Simulation summary

crystal; space group; case; expt.; functional; result
NiCu5Al2; Fddd; Hg atom occupying an Al lattice site (Hg_{Al}), site fraction 1/8; -; r2SCAN; "cell length a 7.189 angstrom; lattice parameter b 7.189 angstrom; unit cell dimension c 14.96 angstrom; ⟨d⟩ from the doped site to its 12 NNs 2.647 angstrom; volume change per atom 1.985 %"
Hf2PtNiSi2; R3m; -; -; HSE06; "cell length a 4.186 angstrom; unit cell dimension c 20.50 angstrom; crystal density 10.68 g/cm3; average nearest-neighbor distance 2.517 angstrom; mean bond length at the Pt site for 8-fold coordination 2.601 angstrom"
Pd2Ga2Al; -; slab model of the (10-10) surface, ca. 11 Å thick, in the ordered crystal's own setting; -; PBEsol; "cell length a 4.221 angstrom; lattice parameter b 5.143 angstrom; average nearest-neighbor distance 2.504 angstrom; thickness between the outermost atoms 9.708 angstrom"
TbAl2Ge2; P-3m1; -; a = 4.238, c = 6.661 Å (diffraction); PBEsol; "cell length a 4.213 angstrom; unit cell dimension c 6.640 angstrom; crystal density 5.828 g/cm3; average nearest-neighbor distance 2.613 angstrom; minimum interatomic distance 2.525 angstrom"